* inverse perovskite InNSc3: PBE Hill-averaged Poisson ratio 0.193, polycrystalline P-wave velocity 6.559 km s⁻¹, transverse sound velocity v_t of the polycrystalline aggregate 4.045 km s⁻¹, elastic Debye temperature θ_D 507.9 K
* Tl3AsS3 (space group R3m), at 1 GPa: PET-OMAD-S (machine-learned potential) volume per atom 24.6 Å3/atom [measured: Tl3AsS3 (R3m) at ambient pressure: volume 26.41 Å³/atom (diffraction)]
* BCr6W6 (space group Fd-3m): PBE magnetic moment per atom 0.00 μ_B/atom
* HfS2SnTe2, ultrathin sheet, in-plane uniaxial ε = +1.5%, ⊥ shortest lattice translation: RPBE (remark: doubtful) work function φ 5.28 eV